Calculations on Ta4AlC3 MAX phase with vdW-DF2 yield a volume of 13.6 Å³/atom. Experimentally, Ta4AlC3 (P63/mmc) has a volume of 12.64 Å³/atom (293 K, diffraction). With OFR2, we obtain for auricupride (Cu3Au) a volume of 12.8 Å³/atom. Measurements on Cu3Au (Pm-3m) find a volume of 13.08 Å³/atom (diffraction). Calculations on SrAuSi3 [I4mm] with r2SCAN0 yield a lattice constant a of 4.387 Å and a lattice constant c of 9.967 Å. Measurements on SrAuSi3 (I4mm) find a = 4.409, c = 9.947 Å. Calculations on CdCr2S4 thiospinel with r2SCAN+D3, with HSE06's ε∞ (remark: D3 may have made this false) yield a static dielectric constant of 10.2. Measurements on it find a static permittivity of 9.66 (spinel, 79 K).